Computed values

| Crystal | Symmetry | System | Functional | Remark | Result | measured |
|---|---|---|---|---|---|---|
| platinum(IV) selenide | - | two-dimensional crystal, uniaxially strained in-plane by +1%, normal to a shortest lattice vector, remaining dimensions unchanged | HSEsol | - | EA 4.33 eV | - |
| In₂TeS | Fmmm | uniaxial strain ∥ [001]: +1.6%, transverse dimensions constant | AM05 | doubtful: the gap is so narrow that the bands may be crossed or inverted | computed smallest direct gap 0.052 eV | - |
| Ga₂InAs₃ | P3m1 | - | GGA-PBEsol | - | K_0 63 GPa | - |
| FeBa₂TeO₆ | Fm-3m | - | GGA-PBEsol | - | Poisson's ratio (Voigt–Reuss–Hill average) 0.279; polycrystalline longitudinal sound velocity 5.996 km s⁻¹; polycrystalline transverse sound velocity 3.320 km s⁻¹; Debye temperature from elastic constants 461.0 K | - |
| VNbO₅ | Cm | - | GGA-PBEsol | - | CBM effective mass 1.21 mₑ | - |
| Co2PtPd | Pmmm | - | revPBE | - | density of states within about 0.2 eV of the Fermi energy 1.150 states/eV per atom; avg. Fermi velocity v_F 3.066 10⁵ m/s; spin polarisation of the electronic states near the Fermi level -71.03 %; max. atomic spin moment m_s 1.888 μ_B | - |
| hafnium(IV) silicate | Cmmm | +2.4% (001) biaxial strain, out-of-plane dimension fixed | GW (G0W0 from PBE) | - | computed smallest direct gap 3.476 eV | - |
| aluminum orthotantalate | Cmmm | - | MACE-MPA-0 (machine-learned potential) | - | volume 10.6 Å³/atom | AlTaO4 (C2/m): volume 11.73 Å³/atom (diffraction) |
| MoTiN₂ | P-6m2 | at 3 GPa | PET-OMat-S (machine-learned potential) | - | lowest zone-center optical phonon frequency (negative if imaginary) 242.2 1/cm | - |
| Ag₆STeI₂ | C2 | uniaxial strain ∥ [001]: -2.25%, transverse dimensions constant | GGA-PBE | - | CBM effective mass 0.09 mₑ | - |
| MoWTe₄ | - | two-dimensional crystal | GGA-PBE | - | EA 3.81 eV | - |
| Pb₂Ca | P6₃/mmc | -3% (0001) biaxial strain, out-of-plane dimension fixed | GGA-PBE | - | density of states within about 0.2 eV of the Fermi energy 0.480 states/eV per atom | - |
| Al₃In₂P₂As₃ | Imm2 | - | HSE | - | computed smallest direct gap 2.113 eV | - |
| A15 Cr3Pt | Pm-3n | started as P42/mmc | GGA-PBEsol | - | ΔE_f -0.02 eV atom⁻¹ | - |
| NbCo₂Li₃O₆ | C2/m | - | GGA-PBEsol | - | ρ_calc 4.927 g/cm³; average distance from each atom to its closest neighbor 1.982 Å; lattice parameter a 15.05 Å; lattice constant b 2.981 Å; unit-cell parameter c 5.205 Å; angle β between the conventional lattice vectors a and c 109.0 deg | - |
| BiInSb2Te6 | - | sheet, -1.2% biaxial strain in its plane | PBE+D3(BJ) | doubtful | IP 4.78 eV | - |